Simulation summary

compound; symmetry; case; method; remark; result; expt.
NbSrO2S; No. 123; -; DFT (LDA); -; volume 16 Å³/atom; -
HfO2 (hafnium oxide); No. 29; (001) biaxial strain, ε∥ = +1.5%, ε⊥ = 0; DFT-PBE; -; "hole mass (harmonic mean over directions) 1.918 m_e; energy relative to the unstrained cell 6.735 meV/atom; mean in-plane stress, positive in tension 6.375 GPa"; -
WMoSe4; P-6m2; +1.6% biaxial strain in the (0001) plane; GFN1-xTB (tight binding); -; "hole mass (harmonic mean over directions) 0.612 m_e; energy relative to the unstrained cell 5.404 meV/atom; mean in-plane stress, positive in tension 2.699 GPa"; -
zinc blende CdTe; -; -; MACE-MPA-0 (machine-learned potential); -; volume 37 Å³/atom; volume = 34.01 Å³/atom (diffraction)
CsCl-type CoSi; No. 221; -; rSCAN; -; magnetic moment 0.4 μB/atom; -
TiO2-II; No. 60; uniaxial strain ε = -0.8% along [001]; DFT-PBEsol; -; volume 10 Å³/atom; unstrained TiO2 (P42/mnm): volume = 10.38 Å³/atom (diffraction)
Y2PTe2S; No. 164; -; DFT-r2SCAN; -; density of states within about 0.2 eV of the Fermi level 0.911 states/eV per atom; -
ordered LiTa0.5Nb0.5O3; No. 148; uniaxial strain ε = -2% along [1-100]; DFT-PBEsol; -; volume 10 Å³/atom; -
HgSiCSe; -; sheet, +6% biaxial strain in its plane; WC; -; density of states within about 0.2 eV of the Fermi level 0.355 states/eV per atom; -
NiTe (nickel telluride); -; sheet, +2.4% in-plane biaxial strain; PET-OMat-S (machine-learned potential); -; "energy relative to the unstrained cell 5.865 meV/atom; mean in-plane stress, positive in tension 1.182 N/m"; -
Pb2ZrSnO6; I4mm; -; DFT-PBE; -; volume 15 Å³/atom; -
ordered Hf0.75Zr0.25O2; No. 38; [010], [100] shear strain component = +3.38%; DFT-PBEsol; -; calculated smallest direct gap 4.245 eV; -
ZrSi3O8; No. 160; -; vdW-DF-C09; -; calculated smallest direct gap 4.646 eV; -
CsCl; Pm-3m; -4.5% biaxial strain in the (110) plane; AM05; -; lowest optical phonon at the zone centre (negative if imaginary) 74.73 cm⁻¹; -
MgZnO2; R3m; +1.2% uniaxial strain along [11-20]; PET-OMat-S (machine-learned potential); -; volume 12 Å³/atom; -
Cs2SnI6 (cesium tin iodide); No. 225; (001) biaxial strain, ε∥ = -3%, ε⊥ = 0; DFT-r2SCAN; -; "energy relative to the unstrained cell 7.155 meV/atom; mean in-plane stress, positive in tension -0.884 GPa"; -
CsAlSe2; Fd-3m; -; WC; -; electron effective mass 0.17 m_e; -
ZnTe (zinc telluride); No. 216; -1.5% (001) biaxial strain; PBE+D3; -; "energy relative to the unstrained cell 2.639 meV/atom; mean in-plane stress, positive in tension -0.996 GPa"; -
anti-K2NiF4-type Bi2Ca4O; -; [001] axis strained by +3%, remaining dimensions unchanged; DFT-PBEsol; doubtful; "mean electronic relative permittivity 11.78; long-wavelength refractive index (mean over directions) 3.432"; -
Ga3PAs2; No. 25; +3% (100) biaxial strain; GLLB-SC; -; electron effective mass 0.05 m_e; -
Ga6Al2TeSe7; P3m1; -; DFT (LDA); -; electron effective mass 0.12 m_e; -
ordered SnTe0.5SSe0.5; -; sheet; DFT-PBEsol; doubtful; work function 5.3 eV; -
WNbAl6 intermetallic; No. 123; -; revTPSS; -; calculated band gap 0.0 eV; -
CoS; P4/nmm; -; PBE+D3(BJ); -; "density of states within about 0.2 eV of the Fermi level 0.818 states/eV per atom; mean Fermi velocity 3.054 10⁵ m/s; spin polarisation near the Fermi level 34.15 %; largest spin moment on one atom 0.364 μB; Drude plasma energy (mean over directions) 4.104 eV; Drude plasma energy (in the basal plane) 4.889 eV"; -
Ga3Al3NSb5; Pmm2; -; DFT-PBE; -; formation energy 0.0 eV/atom; -
hP12-WB2; -; -; r2SCAN+rVV10; -; "density of states within about 0.4 eV of the Fermi level 0.256 states/eV per atom; shear modulus (Hill average) 237.4 GPa; Young's modulus (Hill average) 577.9 GPa; elastic constant C11 621.9 GPa; elastic constant C12 155.1 GPa; elastic constant C13 202.8 GPa"; -
SnSi3CGe3; Cm; -0.75% biaxial strain in the (010) plane; GFN1-xTB (tight binding); -; "density of states within about 0.2 eV of the Fermi level 0.120 states/eV per atom; energy relative to the unstrained cell 1.089 meV/atom; mean in-plane stress, positive in tension -1.164 GPa"; -
Pb5C3Ge2; No. 156; -; DFT (LDA); -; density of states within about 0.2 eV of the Fermi level 0.212 states/eV per atom; -
Pb2TiSnO6 (lead titanium tin oxide); No. 25; +2% (100) biaxial strain; MACE-MPA-0 (machine-learned potential); -; "energy relative to the unstrained cell 5.269 meV/atom; mean in-plane stress, positive in tension 2.855 GPa"; -
TaMn2Al intermetallic; No. 225; -; WC; -; magnetic moment 0.5 μB/atom; -
MgAl3B8 (magnesium aluminum boride); No. 47; -; PET-MAD-S 1.6 (machine-learned potential); -; lowest optical phonon at the zone centre (negative if imaginary) 230.8 cm⁻¹; -
cubic Rb2SiF6; No. 225; uniaxial strain ε = +1% along [001]; DFT-PBE; doubtful; hole mass (harmonic mean over directions) 7.888 m_e; -